Calculated properties

Experiment gives CaZn2Al2 (I4/mmm) a = 4.127, c = 11.671 Å. r²SCAN gives CaZn2Al2 (space group No. 139) an a of 4.109 Å, a cell parameter along the c axis of 11.25 Å, a mass per unit volume of 3.932 g/cc, an average distance from each atom to its closest neighbor of 2.651 Å and a minimum distance between any two atoms of 2.456 Å.